{"compound": "MgZrPtPd", "space_group": "No. 216", "system": "(1 1 0) face, 6.9 Å film", "method": "rMS-RPBEl", "remark": "doubtful", "density of states N(E) averaged over approximately E_F ± 0.2 eV [states/eV per atom]": 0.671}
{"compound": "AgAlS2", "space_group": "No. 156", "system": "As substituting for Ag, 1 in 9", "method": "DD-r²SCANH", "calculated largest E_g near the Fermi energy [eV]": 1.256, "calculated electronic gap between occupied and empty levels [eV]": 1.201, "total spin magnetic moment of the cell [μB]": 2, "largest atomic spin magnetic moment [μB]": 0.535, "expt.": "undoped AgAlS2 (I-42d): band gap = 3.13 eV (single crystal, room-temperature gap)"}
{"compound": "Cu2MnGaSe4", "space_group": "No. 121", "system": "neutral Ga monovacancy, 32-atom cell", "method": "r2SCAN meta-GGA", "mean outward displacement of first-shell atoms from the defect site [angstrom]": 0.027, "max. displacement of host atoms [angstrom]": 0.126}
{"compound": "Mn2FeGa", "space_group": "F-43m", "system": "(110) surface, 4.0 Å film", "method": "DFT (PBEsol)", "calculated band-gap energy [eV]": 0.00}